Calculated properties

1. Heusler Ru2MnSi (Fm-3m): DFT-r2SCAN a 5.882 Å [measured: a = 5.887 Å (powder)]
2. U3Si (I4/mcm): r2SCAN+D3 a 5.928 Å, cell parameter along the c axis 8.503 Å [measured: a = 6.03, c = 8.7 Å (SiU3 type)]
3. cubic antiperovskite MgNi3C: r2SCAN+D4 a 3.774 Å [measured: a = 3.812 Å (cubic anti-perovskite)]
4. Hf3Si2 (P4/mbm): vdW-DF-cx a 6.994 Å, cell parameter along the c axis 3.615 Å [measured: a = 6.982 Å (powder, Debye-Scherrer X-ray diffraction)]
5. LaAu2Ge2 (I4/mmm, No. 139): PBE+D3 a 4.427 Å, cell parameter along the c axis 10.504 Å [measured: a = 4.422, c = 10.45 Å (ThCr2Si2-type tetragonal, 300 K, powder XRD)]
6. Tl2TeI6 (P21/c, No. 14): r2SCANh a 7.862 Å, b lattice parameter 8.571 Å, cell parameter along the c axis 13.704 Å, beta 124.27 degrees [measured: a = 7.765, b = 8.174, c = 13.756 Å (X-ray powder diffraction, on the paper's own axes)]
7. Nb4AlC3 MAX phase: r2SCANh a 3.137 Å, cell parameter along the c axis 24.181 Å [measured: a = 3.13, c = 24.121 Å (powder, X-ray diffraction)]
8. Cs2HgSn3S8 (P212121, No. 19): HSE06+D3 a 7.609 Å, b lattice parameter 11.999 Å, cell parameter along the c axis 17.773 Å [measured: a = 7.667, b = 12.341, c = 17.901 Å (293 K, diffraction, on the paper's own axes)]
9. perovskite LaInO3: rVV10 a 6.042 Å, b lattice parameter 8.348 Å, cell parameter along the c axis 5.798 Å [measured: a = 5.92, b = 8.2, c = 5.71 Å (polycrystal, 95% dense, powder X-ray diffraction, on the paper's own axes)]
10. zinc-blende CdTe (F-43m): OFR2 a 6.494 Å [measured: a = 6.48 Å (β, cubic)]
11. orthorhombic perovskite LaGaO3: DFT-r2SCAN a 5.501 Å, b lattice parameter 7.782 Å, cell parameter along the c axis 5.522 Å [measured: a = 5.486, b = 7.764, c = 5.514 Å (diffraction, on the paper's own axes)]
12. titanite-type CaSi2O5 (C2/c): rev-vdW-DF2 a 6.370 Å, b lattice parameter 8.438 Å, cell parameter along the c axis 6.584 Å, beta 113.22 degrees [measured: a = 6.342 Å (single crystal, single-crystal X-ray diffraction at room pressure, on the paper's own axes)]
13. willemite-type Zn2GeO4: optB86b-vdW a 14.322 Å, cell parameter along the c axis 9.575 Å [measured: a = 14.233, c = 9.526 Å (undoped, XRD Rietveld refinement)]
14. BN (F-43m): DFT (LDA) a 3.581 Å [measured: a = 3.62 Å (cubic)]
15. macedonite (PbTiO3): r2SCAN+rVV10 a 3.876 Å, cell parameter along the c axis 4.209 Å [measured: a = 3.897 Å (tetragonal perovskite, ceramic, X-ray diffraction)]
16. C15 LaPt2 (Fd-3m): optB86b-vdW a 7.803 Å [measured: a = 7.776 Å (C15)]
17. YAB (YAl3(BO3)4) (R32, No. 155): r2SCAN+rVV10 a 9.276 Å, cell parameter along the c axis 7.194 Å [measured: a = 9.295, c = 7.243 Å (huntite type, single crystal, X-ray diffraction)]
18. NdAlGe (I41md): vdW-DF3-opt2 a 4.238 Å, cell parameter along the c axis 14.689 Å [measured: a = 4.226, c = 14.604 Å (tetragonal LaPtSi type, 20 K, neutron powder diffraction)]
19. PdSe (P42/mbc): DFT-HSE06 a 11.630 Å, cell parameter along the c axis 7.069 Å [measured: a = 11.565, c = 6.998 Å]
20. cementite (Fe3C) (Pnma, No. 62): DFT-r2SCAN a 5.173 Å, b lattice parameter 6.515 Å, cell parameter along the c axis 4.560 Å [measured: a = 5.084, b = 6.747, c = 4.514 Å (180 K, diffraction, on the paper's own axes)]
21. PrH2 (Fm-3m): HSE06+D3 a 5.469 Å [measured: a = 5.517 Å (fcc)]
22. palmierite-type Ba3V2O8: revPBE+D3 a 5.808 Å, cell parameter along the c axis 21.334 Å [measured: a = 5.781, c = 21.289 Å (powder X-ray diffraction)]
23. CsYTe3O8 (R-3, No. 148): MS2 a 7.317 Å, cell parameter along the c axis 29.031 Å [measured: a = 7.377, c = 28.933 Å (298 K, diffraction)]
24. hcp Tm (P63/mmc): r2SCAN0 a 3.543 Å, cell parameter along the c axis 5.710 Å [measured: a = 3.538, c = 5.551 Å (hcp, 298 K)]
25. K2Ce(PO4)2 (I41/amd): DFT-PBEsol a 6.844 Å, cell parameter along the c axis 17.752 Å [measured: a = 7.032, c = 16.68 Å (diffraction)]
26. Ti2Ag (I4/mmm, No. 139): r2SCAN+D4 a 2.928 Å, cell parameter along the c axis 11.863 Å [measured: a = 2.95 Å (MoSi2 type (C11b))]
27. Pt5Se4 (P21/c, No. 14): PBE0 a 6.605 Å, b lattice parameter 4.618 Å, cell parameter along the c axis 11.159 Å, beta 101.84 degrees [measured: a = 6.577, b = 4.61, c = 11.122 Å (X-ray diffraction, on the paper's own axes)]
28. hexagonal perovskite Ba5Ta4O15: B3LYP a 5.853 Å, cell parameter along the c axis 12.004 Å [measured: a = 5.789, c = 11.82 Å (298 K, diffraction)]
29. chalcopyrite AgGaTe2: B3LYP a 6.504 Å, cell parameter along the c axis 12.371 Å [measured: a = 6.29, c = 11.95 Å (experiment)]
30. hexagonal LaBr3: revTPSS a 8.043 Å, cell parameter along the c axis 4.502 Å [measured: a = 7.971, c = 4.522 Å]
31. Th3Si2 (P4/mbm, No. 127): revTPSS a 7.788 Å, cell parameter along the c axis 4.123 Å [measured: a = 7.835, c = 4.154 Å (diffraction)]
32. MgB4 (Pnma, No. 62): vdW-DF2 a 5.620 Å, b lattice parameter 4.416 Å, cell parameter along the c axis 7.331 Å [measured: a = 5.464, b = 4.428, c = 7.472 Å (diffraction, on the paper's own axes)]